Simulation summary

* Y3Ga5O12 (Ia-3d): PBE0 theoretical energy band gap 6.1 eV; vs experimental value: optical gap = 5.5 eV (295 K, absorption onset)
* LiZnN (F-43m): LDA theoretical energy band gap 1.0 eV; vs experimental value: band gap = 1.98 eV (photoacoustic spectroscopy)
* YbKSiS4 (P21), at the r2SCAN geometry: LC-ωPBE theoretical energy band gap 6.1 eV; vs experimental value: YbKSiS4 (monoclinic): band gap = 2.34 eV (single crystal)
* OsCa3LiO6 (R-3c): B3LYP theoretical energy band gap 2.9 eV
* B2 cesium chloride, after r2SCAN+rVV10 structural relaxation: an optimally tuned hybrid with spin-orbit coupling theoretical energy band gap 8.6 eV; vs experimental value: band gap = 8.3 eV
* silver dimolybdate (P-1): r2SCAN0 theoretical energy band gap 4.4 eV; vs experimental value: band gap = 2.63 eV (diffuse reflectance)
* HgSb4S8 (C2/c), on the r2SCAN+rVV10 structure: mBJ theoretical energy band gap 1.7 eV; vs experimental value: band gap = 1.68 eV
* Na2O (Fm-3m): PBE0 theoretical energy band gap 4.2 eV
* BiVO8Se2 (P21/c): LAK theoretical energy band gap 2.7 eV
* NbS2Cl2 (C2/m), after r2SCAN+rVV10 structural relaxation: r2SCAN0 theoretical energy band gap 3.3 eV; vs experimental value: band gap = 1.89 eV (single crystal, 298 K, indirect, optical absorption)
* cubic perovskite barium stannate, at the r2SCAN geometry: CAM-B3LYP theoretical energy band gap 5.5 eV; vs experimental value: band gap = 3.17 eV (cubic perovskite, single crystal, 5 K, optical absorption)
* Ba3GeS5 (Pnma), after r2SCAN+rVV10 structural relaxation: DD-r2SCANH with spin-orbit coupling theoretical energy band gap 3.8 eV; vs experimental value: band gap = 3.0 eV (orthorhombic, single crystal)